## CuInSe2 (R-3m)
GGA-PBEsol results
remark: without LO-TO splitting
highest-frequency Γ mode without LO–TO splitting: 323 cm-1
expt.: CuInSe2 (I-42d): highest zone-centre phonon = 212 cm⁻¹ (unpolarised far-infrared reflectivity)

## MoN2Zr (P-6m2)
MACE-MPA-0 (machine-learned potential) results
remark: doubtful: it relaxed to a cell whose proportions differ from the given one's by over 8%
elastic stiffness coefficient c44: 116.2 GPa
ν_H: 0.324
polycrystalline longitudinal sound velocity: 6.526 km/s
speed of sound (shear waves, polycrystal): 3.332 km/s
Debye temperature from elastic wave velocities: 497.1 K

## AgTi2 (I4/mmm)
GGA-PBEsol results
Debye temperature from elastic wave velocities: 342.5 K

## CsCl-type BeNi
PET-OMAD-S (machine-learned potential) results
remark: without LO-TO splitting
highest-frequency Γ mode without LO–TO splitting: 495 cm-1